Computed values

When trigonal Hg3PCl3 (P-3m1, #164) is calculated with r²SCAN+rVV10, the lowest optical vibration at Γ is 20 cm⁻¹ and the highest vibration at Γ, with the longitudinal shift is 397 cm⁻¹. We ran PBEsol on GaN: GaN with 2 N and 2 H added, in charge state +2, structure a0a646 and found that its energy from the start is 0.11 eV. We ran GGA-PBE on tetragonal Ba-Ir-Sn compound BaIr2Sn2 (I4/mmm, #139) and found that its volume is 24.4 Å³ per atom. When Au3P2 (R-3m) is calculated with r²SCAN, the magnetic moment is 0.00 μB per atom. We ran r²SCAN on the (113) surface of BaPd2P2 (P4/mmm) and found that its work function is 3.26 eV. When ErAl2Ge2 (P-3m1) is calculated with r²SCAN, the formation energy is -0.47 eV per atom. When Cs2AgSbCl6 double perovskite (Fm-3m) is calculated with r²SCAN+rVV10, the volume is 29.9 Å³ per atom. Experimentally, it has a volume of 30.32 Å³/atom (213 K, diffraction). We ran r²SCAN+rVV10 on rhombohedral thallium lanthanum selenide TlLaSe2 (R-3m, #166) and found that its formation energy is -1.65 eV per atom.